{"compound": "Ga2AlN3", "space_group": "Cm", "method": "PBE", "electron effective mass [mₑ]": 0.20}
{"compound": "Mo3ReS6Se2", "space_group": "P-6m2", "system": "+1.5% uniaxial strain along [1-100]", "method": "PBE+D3(BJ)", "electronic density of states near the Fermi level (within about 0.4 eV) [states/eV per atom]": 0.238, "near-EF spin polarization [%]": 18.38, "largest single-site spin moment (m_max) [Bohr magnetons]": 0.321, "total energy per atom referenced to zero strain [meV/atom]": 1.721, "uniaxial stress (tension positive) [GPa]": 2.071}
{"compound": "Sn6S5Se", "space_group": "No. 38", "system": "P = 2 GPa", "method": "PBEsol", "calculated VBM–CBM gap [eV]": 0.00}
{"compound": "Ti2N2O", "space_group": "No. 36", "method": "PBEsol", "remark": "doubtful", "reciprocal of the direction-averaged inverse hole effective mass [mₑ]": 2.017}
{"compound": "Bi3InN4", "space_group": "No. 139", "method": "PBEsol", "electronic density of states near the Fermi level (within about 0.2 eV) [states/eV per atom]": 0.100}
{"compound": "SrMgS2", "space_group": "No. 123", "system": "in the SrMgSe2 lattice", "method": "PBEsol", "calculated direct band gap [eV]": 1.191}
{"compound": "HfSiO4", "space_group": "F-43m", "system": "+1% biaxial strain in the (111) plane", "method": "LDA", "electron effective mass [mₑ]": 0.65}
{"compound": "CuMnO2", "space_group": "No. 12", "system": "sheared by +3.6% between the [001] and [010] axes", "experiment": "unstrained CuMnO2 (C2/m): ordered moment 3.03 μB (for Mn, 4 K, neutron powder diffraction)", "method": "PBE", "remark": "not the ground state", "electronic density of states near the Fermi level (within about 0.2 eV) [states/eV per atom]": 0.076, "near-EF spin polarization [%]": 99.49, "largest single-site spin moment (m_max) [Bohr magnetons]": 3.724, "total energy per atom referenced to zero strain [meV/atom]": 1.025, "shearing stress (τ) [GPa]": 0.765}
{"compound": "α-Ti", "method": "PBEsol", "ρλ perpendicular to the c-axis [10⁻¹⁶ Ω m²]": 12.35, "ρλ product along [001] [10⁻¹⁶ Ω m²]": 9.878}
{"compound": "SnBi", "space_group": "No. 64", "method": "RPBE", "cell volume per atom [Å³ per atom]": 31.9}
{"compound": "SrSn2O3", "space_group": "P21/m", "method": "HSE06@PBE", "calculated direct band gap [eV]": 2.568}
{"compound": "B2NP", "space_group": "No. 164", "method": "rVV10", "K0 [GPa]": 86}
{"compound": "Sn2S3Se", "system": "2D form", "method": "PBEsol", "electron effective mass [mₑ]": 0.35}
{"compound": "Ag2Cu2Al", "space_group": "No. 107", "system": "(001)-plane biaxial strain: -2.4%", "method": "r2SCAN+rVV10", "electronic density of states near the Fermi level (within about 0.2 eV) [states/eV per atom]": 0.253}
{"compound": "SrPbHf2O6", "space_group": "No. 107", "method": "r²SCAN", "remark": "doubtful: it includes the strain energy of another functional's geometry", "enthalpy of formation [eV per atom]": -3.29}
{"compound": "FePt3Si4", "space_group": "No. 146", "method": "PBEsol", "electronic density of states near the Fermi level (within about 0.2 eV) [states/eV per atom]": 0.441}
{"compound": "Sr2TiNbS6", "space_group": "P4/mmm", "method": "SevenNet-0 (machine-learned potential)", "K0 [GPa]": 61}
{"compound": "willemite-II Si3N4", "system": "(110)-plane biaxial strain: -1.5%", "method": "GFN1-xTB (tight binding)", "total energy per atom referenced to zero strain [meV/atom]": 6.065, "mean in-plane stress σ∥ (positive = tensile) [GPa]": -6.320}
{"compound": "GaAlN2", "space_group": "P3m1", "method": "GLLB-SC", "calculated direct band gap [eV]": 4.434}
{"compound": "Pb2NbZrO6", "space_group": "No. 123", "method": "SevenNet-l3i5 (machine-learned potential)", "remark": "without LO-TO splitting", "highest-frequency Γ mode without LO–TO splitting [cm^-1]": 694}
{"compound": "CuF2", "system": "2D form", "method": "rSCAN", "E_vac − E_VBM [eV]": 8.00}
{"compound": "ZrSnSe4", "system": "2D form, strained +1.6% along both in-plane axes", "method": "PBEsol", "average nearest-neighbor distance [angstrom]": 2.694, "vertical height h between the lowest and highest atoms [angstrom]": 3.140, "shortest Se–X distance (X in the first shell) [angstrom]": 2.684, "first-shell Se bond distance (max.) [angstrom]": 2.796}
{"compound": "Ga3Al3As5Sb", "space_group": "No. 8", "system": "(001)-plane biaxial strain: +1%", "method": "r²SCAN", "first-shell Sb bond distance (max.) [angstrom]": 2.627, "(001) out-of-plane strain [%]": -0.451}
{"compound": "ScTaO4", "space_group": "No. 36", "method": "PBE", "electron effective mass [mₑ]": 2.20}